Simulation summary

PET-MAD-S 1.6 (machine-learned potential) predicts that orthorhombic Cd3Se2S (space group Imm2) has an E_form of -0.78 eV atom⁻¹.
PBE gives a neutral Pb vacancy in Na2MgPb (space group P63/mmc) (32-atom cell, from the pure elements) an E_form of 1.95 eV.
PET-MAD-S 1.6 (machine-learned potential) predicts that tetragonal ScYN2 (space group P4/mmm) has an elastic stiffness constant C44 of 138.1 GPa, a Poisson's ratio (Voigt–Reuss–Hill average) of 0.172, a polycrystalline longitudinal sound velocity of 8.187 km/s, a polycrystalline transverse sound velocity of 5.154 km/s and a Debye temperature (elastic) of 715.7 K.
PBE gives the (0001) face of 4H-germanium (H-passivated thin film, t = 13.2 Å) a CBM depth below vacuum of 4.29 eV.
WC predicts that the (11-20) face of rhombohedral YTlS2 (space group R-3m) (film 5.9 angstroms in thickness) has a CBM depth below vacuum of 3.33 eV.
PBEsol predicts that the (110) face of tetragonal AlSc4N5 (space group I4/m) (film 19.6 angstroms in thickness) has an average nearest-neighbor distance of 2.119 Å, a slab thickness between the outermost nuclei of 18.42 Å and a shortest interatomic distance d_min of 1.980 Å.
WC predicts that neutral interstitial hydrogen (H_i) in trigonal PdTeSe (space group P3m1) (27-atom host supercell, chemical potentials taken from the elemental phases) (remark: doubtful: it includes the strain energy of another functional's geometry) has an E_form of 0.46 eV.
PBE gives cubic Zn4Li4AsP3 (space group P-43m) (remark: doubtful) a mean electronic dielectric constant ε_∞ of 10.56 and a mean long-wavelength refractive index of 3.250.
PBE+D3 gives a bromine dopant on a sulfur site (BrS) (next to 1 Cd and 3 Mg) in rhombohedral CdMgS2 (space group R3m) (on 1 of 14 sublattice sites) (remark: doubtful: it includes the strain energy of another functional's geometry) a substitution energy E_sub of 1.26 eV.
r2SCAN gives the (11-20) face of rhombohedral GaInNSb (space group R3m) (film 5.8 angstroms in thickness) a specific surface energy of 0.47 J m-2.
r²SCAN0 predicts that 2H-molybdenum ditelluride has a calculated largest E_g near the Fermi energy of 1.933 eV and a calculated gap between the highest occupied and lowest unoccupied levels of 1.933 eV. Experiment gives MoTe2 (P63/mmc) a band gap of 1.0 eV (2H).
PBEsol gives the (100) face of orthorhombic SnCuAg2 (space group Pmmn) (film 7.1 angstroms in thickness) an electronic density of states near the Fermi level (within about 0.2 eV) of 0.335 states/eV per atom.